Computed values

With DFT (PBE), we obtain for NaTlI2 in P4/mmm a mean atomic volume of 36.4 A^3/atom. With DFT (PBE), we obtain for orthorhombic Y2Sc4AlN7 (yttrium scandium aluminum nitride) in Imm2 (ε_[100] = +2%, uniaxial) a mean atomic volume of 12.3 A^3/atom. With PBE+D3(BJ), we obtain for trigonal HfZrSnTe6 (hafnium zirconium tin telluride) in P3m1 a mean atomic volume of 29.4 A^3/atom. Calculations on cubic Sc3GaC (scandium gallium carbide) in Pm-3m with rev-vdW-DF2 yield a mean atomic volume of 17.7 A^3/atom. Calculations on Pb2ZrNbO6 in Pmm2 with SevenNet-0 (machine-learned potential) yield a mean atomic volume of 14.6 A^3/atom. With DFT (PBEsol), we obtain for rhombohedral octalithium plumbate (Li8PbO6) in R-3 a mean atomic volume of 9.2 A^3/atom. When it is measured, the volume is 9.24 Å³/atom (diffraction). With DFT (PBEsol), we obtain for rhombohedral intermetallic RuIr in R-3m a mean atomic volume of 13.7 A^3/atom. Calculations on GaAlP2 in P-4m2 (+1% biaxial strain in the (001) plane) with SevenNet-l3i5 (machine-learned potential) yield a mean atomic volume of 21.0 A^3/atom. With DFT (PBE), we obtain for B27 titanium monosilicide a mean atomic volume of 14.9 A^3/atom. With DFT (PBEsol), we obtain for trigonal intermetallic TiMo2NbCo8 in P3m1 a mean atomic volume of 11.8 A^3/atom. With r2SCAN+rVV10, we obtain for tetragonal aluminum niobate (AlNbO4) in P-4m2 a mean atomic volume of 9.9 A^3/atom. With DFT (PBE), we obtain for orthorhombic YOH in Fddd a mean atomic volume of 14.2 A^3/atom.